PBE run on LiCoF₄ [No. 14], -1% uniaxial strain along [100] (remark: not the ground state) finished: magnetic moment = 0.67 μB per atom
PET-OMat-S (machine-learned potential) run on Sr₂LuIn [No. 225] finished: elastic constant C11 = 24.74 GPa, elastic constant C12 = 25.25 GPa, elastic constant C44 = 25.09 GPa
MACE-MPA-0 (machine-learned potential) run on HfTa₃Si₃Ge [No. 6] finished: volume = 15.9 Å³ per atom
PBE run on CoFe₃ [No. 123] finished: formation energy = -0.06 eV per atom
LDA run on BaH₂ [No. 194] (remark: doubtful: it includes the strain energy of another functional's geometry) finished: formation energy = -0.65 eV per atom; vs lab value: BaH2 (Pnma): formation enthalpy -40.9 kcal/mol (298 K)
PET-OMat-S (machine-learned potential) run on AuCu3-type YTl₃ [No. 221] finished: volume = 27.3 Å³ per atom; vs lab value: volume 25.63 Å³/atom (diffraction)
r2SCAN run on ordered Sc₀.₇₅In₀.₂₅N [No. 166] finished: volume = 11.8 Å³ per atom
PBE run on Nd₃FeCo₈Cd₆ [No. 65] (remark: 4f levels left out) finished: calculated gap between filled and empty bands at the mesh's k-points, which can be wider than the band gap (0 if under 0.1 eV) = 0.00 eV
rSCAN run on defect chalcopyrite CdGa₂Te₄ finished: electron effective mass = 0.31 electron masses
SevenNet-l3i5+D3(BJ) (machine-learned potential) run on ScCu2AlO4 [P-3m1] finished: volume = 11.3 Å³ per atom
r²SCAN+rVV10 run on 3R-TaS2 [R3m], at 2 GPa finished: volume = 18.8 Å³ per atom; vs lab value: TaS2 (Fmm2) at ambient pressure: volume 35.06 Å³/atom (diffraction)
HSE06 run on Sr₂CrSnO₆ [No. 225] finished: calculated band gap = 0.00 eV
PBEsol run on Heusler TiCo₂Sn [No. 225] finished: volume = 13.5 Å³ per atom; vs lab value: volume 13.96 Å³/atom (diffraction)
rev-vdW-DF2 run on ordered MoSe₀.₂₅Te₁.₇₅ [No. 6], -1.6% biaxial strain in the (001) plane finished: lattice constant a = 5.971 Å, lattice constant b = 3.448 Å, lattice constant c = 14.10 Å, density = 7.756 g/cm³, mean distance to the nearest neighbour = 2.675 Å, shortest distance from Se to its first shell of neighbours = 2.545 Å
PBEsol run on SnCO₄ [No. 5], at 7.5 GPa finished: volume = 9.8 Å³ per atom
optB88-vdW run on ordered Hf₀.₅Ti₀.₅N [No. 187] finished: density of states within about 0.2 eV of the Fermi level = 0.278 states/eV per atom
PW91 run on C15 ScAl₂ finished: calculated band gap = 0.00 eV; vs lab value: band gap 0 eV (C15 (Cu2Mg type), a metal, no gap)
PBEsol run on In5AlP5As [P3m1], +2.4% uniaxial strain along [1-100], other dimensions held (remark: doubtful: the gap is so narrow that the bands may be inverted) finished: electron effective mass = 0.04 electron masses
PBE run on CrFeZnAl [No. 99] finished: formation energy = 0.04 eV per atom
PET-OMAD-S (machine-learned potential) run on HfSiO4 [Cmmm] finished: volume = 10.1 Å³ per atom; vs lab value: HfSiO4 (I41/amd): volume 10.73 Å³/atom (diffraction)
PBE run on Zn₆S₃SeTe₂ [No. 156], +0.8% biaxial strain in the (0001) plane finished: calculated smallest direct gap = 0.652 eV
PET-OMat-S (machine-learned potential) run on Nb2Cu [P4/mmm], on the lattice of Ga2Cu finished: elastic constant C44 = 51.89 GPa, Poisson's ratio (Hill average) = 0.413, longitudinal speed of sound in a polycrystal = 5.564 km/s, transverse speed of sound in a polycrystal = 2.146 km/s, elastic Debye temperature = 281.5 K
PBEsol run on Ni₂AgCuPd₂ [No. 38] finished: density = 9.190 g/cm³, mean distance to the nearest neighbour = 2.427 Å, lattice constant a = 3.980 Å, lattice constant b = 5.288 Å, lattice constant c = 8.613 Å, mean distance from the Pd site to its first shell of neighbours = 2.587 Å
PET-MAD-S 1.6 (machine-learned potential) run on MgHgSeTe [No. 156] finished: volume = 31.5 Å³ per atom